How well do first-principles methods describe Ti6BSi2 (P-62m)?

Lattice constant c: expt.: 3.338 Å (diffraction) | calculated: r2SCAN 3.303 Å; PBE 3.315 Å; PBEsol 3.279 Å
Volume: expt.: 14.86 Å³/atom (diffraction) | calculated: OFR2 14.43 Å³/atom; MACE-MPA-0 (machine-learned potential) 14.62 Å³/atom; SevenNet-l3i5 (machine-learned potential) 14.72 Å³/atom; r2SCAN+rVV10 14.5 Å³/atom; SevenNet-0 (machine-learned potential) 14.73 Å³/atom; PET-OMAD-S (machine-learned potential) 14.28 Å³/atom; r2SCAN 14.58 Å³/atom; PBEsol 14.28 Å³/atom; PET-OMat-S (machine-learned potential) 14.72 Å³/atom; PBE 14.7 Å³/atom
Lattice constant a: expt.: 6.803 Å (polycrystal, 295 K, X-ray diffraction); 6.801 Å (diffraction) | calculated: PBEsol 6.727 Å; r2SCAN 6.774 Å; PBE 6.788 Å